First-principles data

* TaGe [P63/mmc]: DFT-r2SCAN volume 22 Å^3/atom
* Zn5Sr [P6/mmm]: MACE-MPA-0 (machine-learned potential) volume 19 Å^3/atom [observed: Zn5Sr (Pnma): volume = 19.59 Å³/atom (diffraction)]
* CuBaSeF [P4/nmm]: MACE-MPA-0 (machine-learned potential) volume 21 Å^3/atom
* Zn2MgO3 [Cm]: rigid-ion Morse (force field) volume 12 Å^3/atom